- Sr$_2$ZrSnO$_6$ (#87), -0.75% (001) biaxial strain: GGA-PBEsol theoretical smallest valence-to-conduction band gap at the same k-point 4.163 eV
- Zn$_2$SiGeN$_4$ (#7), -2% (001) biaxial strain: mBJ electron effective mass m* 0.32 m_e
- YNbO$_4$ (#65), at 3 GPa: GGA-PBEsol lattice parameter a 6.857 angstrom, unit-cell parameter b 7.034 angstrom, unit cell dimension c 3.204 angstrom, density 5.281 g cm⁻³, mean nearest-neighbor separation 2.010 angstrom, shortest bond length from O to its first coordination sphere 1.930 angstrom; vs experimental value: YNbO4 (β-fergusonite, C2/c) at ambient pressure: density 5.57 g/cm³ (calculated from cell)
- HfO2 (Pca21): GGA-PBEsol lattice parameter a 5.228 angstrom, unit-cell parameter b 5.017 angstrom, unit cell dimension c 5.042 angstrom, density 10.57 g cm⁻³, mean nearest-neighbor separation 2.059 angstrom, shortest distance between hafnium and a neighbouring atom 2.030 angstrom; vs experimental value: HfO2 (phase not stated): density 10.2 g/cm³
- YPd$_2$Si$_2$ (#139), at the lattice parameters of YNi$_2$Si$_2$: BLYP near-Fermi-level density of states (DOS, window half-width ≈ 0.2 eV) 0.402 states/eV per atom
- ZrSnS$_4$, two-dimensional structure: GGA-PBEsol conduction band minimum below the vacuum level 6.3 eV
- TiO$_2$ (#152): GGA-PBE density 2.193 g cm⁻³, mean nearest-neighbor separation 1.822 angstrom, lattice parameter a 5.756 angstrom, unit cell dimension c 6.323 angstrom, shortest distance between titanium and a neighbouring atom 1.822 angstrom; vs experimental value: TiO2 (rutile, P42/mnm): density 4.2 g/cm³ (293 K)
- Nb2Mo2SSe7 (P3m1): GFN1-xTB (tight binding) near-Fermi-level density of states (DOS, window half-width ≈ 0.4 eV) 0.519 states/eV per atom
- InGaO$_3$ (#12): GGA-PBE (remark: doubtful) hole conductivity effective mass (directional harmonic mean) 0.606 m_e
- AuCu3-type ThSn$_3$, -3% (001) biaxial strain: GGA-PBEsol (remark: without LO-TO splitting) highest-frequency Γ mode without LO–TO splitting 154 cm^-1
- ZnTe (F-43m): PBE0 theoretical smallest valence-to-conduction band gap at the same k-point 2.785 eV; vs experimental value: band gap 2.2 eV (approximate)
- InAlAsSb (#25), +2.4% (001) biaxial strain: GGA-PBE lowest optical phonon frequency at Γ (imaginary shown as negative) 59.47 cm^-1
- MgSb$_2$ (#139): GGA-PBE near-Fermi-level density of states (DOS, window half-width ≈ 0.4 eV) 0.506 states/eV per atom
- ZrS$_2$, two-dimensional structure, uniaxial strain of +4.8% in the sheet plane, transverse to the shortest primitive vector, no Poisson relaxation: DFT-LDA strain energy 21.11 meV per atom, 2D uniaxial stress σ (positive in tension) 3.628 N/m
- La2CoAlO6 (P4/mmm): AM05 (remark: doubtful) near-Fermi-level density of states (DOS, window half-width ≈ 0.2 eV) 0.276 states/eV per atom
- TiMoSi$_2$ (#25): optB88-vdW (remark: doubtful: it includes the strain energy of another functional's geometry) formation enthalpy -0.3 eV atom⁻¹
- ZnHg$_5$S$_6$ (#6): SevenNet-l3i5+D3(BJ) (machine-learned potential) B$_0$ 58 GPa
- Cs2AgGaCl6 (P-3m1), +2.4% uniaxial strain along [0001]: PBE+D3(BJ) (remark: doubtful) hole conductivity effective mass (directional harmonic mean) 4.104 m_e
- Hf$_2$PtNiGe$_2$ (#115), +2% (001) biaxial strain: PW91 theoretical band-gap energy 0.3 eV
- Pt2Si (P63/mmc), at 12 GPa: LAK atomic volume 15 Å3/atom; vs experimental value: Pt2Si (I4/mmm) at ambient pressure: volume 15.49 Å³/atom (diffraction)
- Ge2SiC (P-6m2): rev-vdW-DF2 lattice parameter a 3.689 angstrom, unit cell dimension c 7.503 angstrom, density 3.481 g cm⁻³, mean nearest-neighbor separation 2.130 angstrom, shortest bond length from Si to its first coordination sphere 2.130 angstrom, d$_{max}$ from Si to its first coordination shell 2.130 angstrom
- rock-salt CaS (Fm-3m), +1% uniaxial strain along [001]: GGA-PBE ε$_s$ 12; vs experimental value: unstrained CaS (Fm-3m): static permittivity 9.3
- GaAl (#166): GGA-PBEsol atomic volume 17 Å3/atom
- Cd$_4$SeTe$_3$ (#156), +1% (0001) biaxial strain: r2SCAN meta-GGA lattice parameter a 4.607 angstrom, unit cell dimension c 14.81 angstrom, density 5.559 g cm⁻³, mean nearest-neighbor separation 2.780 angstrom, shortest bond length from Se to its first coordination sphere 2.666 angstrom, d$_{max}$ from Se to its first coordination shell 2.751 angstrom
- AuAl (#166): DFT-LDA formation enthalpy -0.3 eV atom⁻¹; vs experimental value: AuAl (phase not stated): formation enthalpy -0.401 eV/atom (298 K)
- Ba$_4$GeBr$_4$ (#215): PBE0 theoretical band-gap energy 1.2 eV
- MgMnTe$_2$ (#164): PET-OMat-S (machine-learned potential) (remark: not the ground state) atomic volume 26 Å3/atom
- 2H delafossite CuGaO$_2$: PET-MAD-S 1.6 (machine-learned potential) atomic volume 11 Å3/atom; vs experimental value: CuGaO2 (R-3m): volume 11.32 Å³/atom (diffraction)
- Zn$_2$SSe (#186): GGA-PBE theoretical band-gap energy 1.4 eV
- Li$_6$MoO$_6$ (#148): GGA-PBEsol atomic volume 10 Å3/atom
- SnSe, two-dimensional structure, in-plane ε$_{xx}$ = ε$_{yy}$ = +2.4%: LDA (VWN) theoretical smallest valence-to-conduction band gap at the same k-point 1.083 eV
- MnVN2Br2 (P-6m2), -0.75% biaxial strain in the (0001) plane: r2SCAN meta-GGA magnetic moment per atom 1.0 μB/atom